Simulation summary

| compound | space group | case | functional | remark | result | experiment |
|---|---|---|---|---|---|---|
| InBN2 | P-6m2 | constrained to the GaBN2 lattice | r2SCAN meta-GGA | - | average DOS within approximately ±0.2 eV of the Fermi level 0.158 states/eV per atom; mean carrier speed at the Fermi energy 3.589 10⁵ m/s | - |
| Ga3N2As | I-4m2 | (100) plane strained biaxially by -3% | AM05 | - | cell volume per atom 14.0 Å3/atom | - |
| TeMoO6 | P4/mbm | under 20 GPa pressure | GLLB-SC | doubtful | effective mass of electrons 0.29 m_e | - |
| Ge3Si3N8 | R3 | +1% biaxial strain in the (10-10) plane | PET-OMat-S (machine-learned potential) | - | cell volume per atom 10.8 Å3/atom | - |
| SnGe9 | R3m | uniaxially strained by -3.6% along [1-100] | SevenNet-0 (machine-learned potential) | - | cell volume per atom 24.8 Å3/atom | - |
| Li6CO | P-6m2 | - | GGA-PBEsol | - | average DOS within approximately ±0.2 eV of the Fermi level 0.124 states/eV per atom | - |
| Cd6B2C3O3 | Pmm2 | - | GGA-PBE | - | cell parameter a 3.300 Å; unit cell dimension b 7.012 Å; c lattice constant 9.100 Å; D_calc 6.152 g cm⁻³; average distance from each atom to its closest neighbor 1.918 Å | - |
| AlB4N3Sb2 | Cm | - | rev-vdW-DF2 | - | cell volume per atom 14.7 Å3/atom | - |
| Ba6ZrSnO2 | P4/mmm | +1% uniaxial strain along [001] | PET-MAD-S 1.6 (machine-learned potential) | - | total energy per atom referenced to zero strain 0.390 meV per atom; uniaxial stress (+ tensile, − compressive) 0.378 GPa | - |
| VSn2 | P6422 | - | r2SCAN+rVV10 | - | average DOS within approximately ±0.2 eV of the Fermi level 0.242 states/eV per atom; spin polarization ratio near the Fermi energy -82.97 %; maximum local spin moment 1.154 Bohr magnetons | - |
| Mg2CdCaSe4 | Cm | +3% equibiaxial strain in (001), other strain components zero | PBE+D3(BJ) | - | mh* (harmonic average over directions) 0.758 m_e | - |
| ScGe2SbTe5 | P3m1 | uniaxially strained by -0.5% along [11-20] | PBE+D2 | doubtful | effective mass of electrons 0.56 m_e | - |
| Hg7S5Se2 | I-4m2 | - | Stillinger-Weber (force field) | - | bulk modulus K 63 GPa | - |
| AlBNP | Cm | - | PET-MAD-S 1.6 (machine-learned potential) | - | cell volume per atom 11.9 Å3/atom | - |
| La2NiGeO6 | P4/mmm | - | GGA-PBEsol | - | ΔEf -2.47 eV/atom | - |
| GeSiO4 | C2221 | - | GGA-PBE | - | effective mass of electrons 0.54 m_e | - |
| Cs2AgYCl6 | P4/mmm | - | GGA-PBE | - | ΔEf -1.87 eV/atom | - |
| OsMnCoSi | F-43m | - | GGA-PBEsol | - | net magnetization 1.00 Bohr magnetons per atom | - |
| Bi2Si3O9 | P63/m | - | PBE+D3 | - | ΔEf -2.16 eV/atom | - |
| Sr6N2BiP | Fm-3m | - | PET-OMAD-S (machine-learned potential) | without LO-TO splitting | top zone-centre optical mode 429 cm-1 | - |
| CsAlSTe | Pmm2 | - | GGA-PBEsol | - | ΔEf -0.81 eV/atom | - |
| Gd2GeSi | Amm2 | (001) plane strained biaxially by +1.6% | PET-OMat-S (machine-learned potential) | - | total energy per atom referenced to zero strain 6.253 meV per atom; direction-averaged in-plane stress σip (positive for tension) 2.554 GPa | - |
| SrMnOS | Pmmm | - | GGA-PBE | - | D_calc 4.056 g cm⁻³; average distance from each atom to its closest neighbor 2.315 Å; cell parameter a 4.015 Å; unit cell dimension b 4.081 Å; c lattice constant 4.763 Å; average of the 2 shortest interatomic distances from the Mn site 2.007 Å | - |
| HgSiBi2 | P3m1 | at 6 GPa | GGA-PBEsol | - | cell parameter a 4.284 Å; D_calc 8.938 g cm⁻³; average distance from each atom to its closest neighbor 2.641 Å; minimum first-shell distance around Hg 2.751 Å; longest Hg–neighbour distance in the first coordination sphere 2.767 Å; relative change in volume ΔV/V0 -11.40 % | - |
| BeO | P42/mnm | (001) plane strained biaxially by -2% | GGA-PBE | - | cell volume per atom 7.1 Å3/atom | unstrained BeO (P42/mnm): volume 6.97 Å³/atom (diffraction) |
| cubic BaZrO3 | Pm-3m | started as Pm-3m | GGA-PBEsol | - | total energy with respect to the P63/mmc structure -65.00 meV per atom | - |
| ScSnSe2I | I-4m2 | - | PET-OMAD-S (machine-learned potential) | - | C44 7.82 GPa; Poisson's ratio (Hill) 0.390; polycrystalline longitudinal elastic wave velocity vl 3.391 km s⁻¹; isotropic aggregate VS 1.443 km s⁻¹; θD from elastic constants 152.3 K | - |
| GaAlP2 | P3m1 | -0.8% uniaxial strain along [0001] | GFN1-xTB (tight binding) | - | cell volume per atom 21.8 Å3/atom | - |
| NaCl-type SrS | - | - | GGA-PBEsol | without LO-TO splitting | top zone-centre optical mode 185 cm-1 | zone-centre TO phonon 194 cm⁻¹ (NaCl type) |
| SnGe3S4 | C2/m | - | AM05 | - | cell volume per atom 20.3 Å3/atom | - |
| BaMn3Fe4O12 | C2/m | - | PBE+U | - | cell parameter a 10.75 Å; unit cell dimension b 7.566 Å; c lattice constant 7.600 Å; lattice parameter β (conventional cell) 134.8 ° | - |
| InGa2PAs2 | P3m1 | - | GGA-PBEsol | - | cell volume per atom 23.6 Å3/atom | - |